Crystal	Space group	Case	measured	Theory	Result
TiGe$_2$O$_6$	C2, monoclinic	-	-	DFT-r2SCAN	lowest optical-branch frequency at the BZ center (negative for an imaginary mode) 97.49 cm-1
cubic caesium cadmium chloride	Pm$\bar{3}$m, cubic	ε$_{biax}$ = +3% in the (001) plane, all other strains zero	unstrained CsCdCl3 (P63/mmc): refractive index = 1.737 (at 589 nm, in the basal plane, grain immersion in white light)	DFT-PBEsol	lowest optical-branch frequency at the BZ center (negative for an imaginary mode) 43.06 cm-1; one-third of the trace of the high-frequency dielectric tensor 3.526; zero-frequency electronic refractive index (directional average) 1.878; optical anisotropy Δn (n$_e$ − n$_o$) 0.002
YSc$_2$In$_3$N$_6$	C2, monoclinic	-	-	PET-OMat-S (machine-learned potential)	lowest optical-branch frequency at the BZ center (negative for an imaginary mode) 112.7 cm-1
AuCu3-type ThSn$_3$	-	-3% biaxial strain parallel to (001)	-	DFT-PBEsol	lowest optical-branch frequency at the BZ center (negative for an imaginary mode) 73.02 cm-1
Cd$_5$S$_3$SeTe	Imm2, orthorhombic	-	-	MACE-MPA-0 (machine-learned potential)	lowest optical-branch frequency at the BZ center (negative for an imaginary mode) 30.50 cm-1
HfZrC2	P4/mmm	-4.5% uniaxial strain along [100], other dimensions held	-	DFT (LDA)	lowest optical-branch frequency at the BZ center (negative for an imaginary mode) 193.2 cm-1
Li$_2$MnV$_3$O$_8$	P6$_3$mc, hexagonal	-	-	MACE-MPA-0 (machine-learned potential)	lowest optical-branch frequency at the BZ center (negative for an imaginary mode) -331.4 cm-1
cubic tungsten(VI) oxide	-	ε_[111] = +1.2%, uniaxial	-	DFT-r2SCAN	lowest optical-branch frequency at the BZ center (negative for an imaginary mode) -282.1 cm-1
akimotoite (magnesium metasilicate)	R$\bar{3}$, rhombohedral	ε_[0001] = +1%, uniaxial	-	DFT-PBEsol	lowest optical-branch frequency at the BZ center (negative for an imaginary mode) 272.3 cm-1
KLiN2Sn	P-4m2, no. 115	biaxially strained by +1% in the (100) plane	-	PET-OMat-S (machine-learned potential)	lowest optical-branch frequency at the BZ center (negative for an imaginary mode) 82.97 cm-1
galena (PbS)	Fm-3m	-1% biaxial strain in the (001) plane	-	DFT (LDA)	lowest optical-branch frequency at the BZ center (negative for an imaginary mode) 56.75 cm-1
InAlNSb	P3m1, trigonal	-	-	PET-OMat-S (machine-learned potential)	lowest optical-branch frequency at the BZ center (negative for an imaginary mode) 58.66 cm-1